Simulation summary

* strontium iron oxide SrFeO2 (P4/mmm): DFT (PBEsol) volume 13 Å³/atom [experimental value: volume 13.84 Å³/atom (diffraction)]
* A15 Mo3Ga (Pm-3n): DFT (PBEsol) volume 15 Å³/atom [experimental value: volume 15.05 Å³/atom (45 K, diffraction)]
* ZrSiTe (P4/nmm), -0.5% biaxial strain in the (100) plane: DFT-LDA volume 20 Å³/atom [experimental value: unstrained ZrSiTe (P4/nmm): volume 21.66 Å³/atom (295 K, diffraction)]
* Hf-Zr-Sn compound Hf3Zr4Sn (Pmm2): MACE-MPA-0 (machine-learned potential) volume 23 Å³/atom
* wurtzite SZn, +0.8% uniaxial strain parallel to [11-20]: DFT-LDA volume 19 Å³/atom [experimental value: unstrained SZn (P63mc): volume 19.81 Å³/atom (diffraction)]
* stishovite (O2Si) (P42/mnm), pressure: 2 GPa: PET-OMat-S (machine-learned potential) volume 8 Å³/atom [experimental value: O2Si (P42/mnm) at ambient pressure: volume 7.75 Å³/atom (diffraction)]
* magnesium zinc oxide Mg2ZnO3 (P3m1): rigid-ion Morse (force field) volume 12 Å³/atom
* ZrO2 (Pca21), +0.5% biaxial strain in the (001) plane: DFT (PBE) volume 12 Å³/atom [experimental value: unstrained ZrO2 (Pca21): volume 11.28 Å³/atom (diffraction)]